Formula	Symmetry	System	experimental value	Theory	Remark	Result
AgCu intermetallic	#129	Cd incorporated on the Cu sublattice, x_Cd = 25%	-	DFT (r2SCAN)	-	density of states N(E) averaged over approximately E_F ± 0.4 eV 0.269 states/eV per atom
Cu3Au-type LiAu3	-	Pd incorporated on the Li sublattice, x_Pd = 12.5%	-	DFT-PBEsol	doubtful	density of states N(E) averaged over approximately E_F ± 0.4 eV 0.278 states/eV per atom
BP (boron monophosphide)	#187	-	BP (F-43m): smallest direct gap = 4.25 eV (film, photo- and electroreflectance)	HSE06@PBE	-	calculated lowest direct band-gap energy E_dir 1.244 eV
Al4GaP3Sb2	#160	-	-	hybrid DFT (HSE06)	-	calculated band gap 0.54 eV
LaNi2Si2	I4/mmm	(100) surface, 8.2 Å film	-	DFT (r2SCAN)	-	vacuum work function 3.74 eV
ordered AlP0.25As0.75	#38	neutral Al vacancy defect (next to 4 As), 64-atom supercell	-	DFT-PBE	doubtful: the moment doesn't fit the electron count, so bands are partly filled on this k-mesh	total magnetic moment per cell 0.531 μB; largest local spin magnetic moment μ_spin 0.046 μB
ordered Cd0.25Mg0.75O	#6	-	-	HSE06@PBE	-	calculated largest E_g near the Fermi energy 3.250 eV; calculated energy gap between occupied and unoccupied states 3.250 eV
YCI	-	sheet	-	DFT-PBE	-	vacuum work function 4.44 eV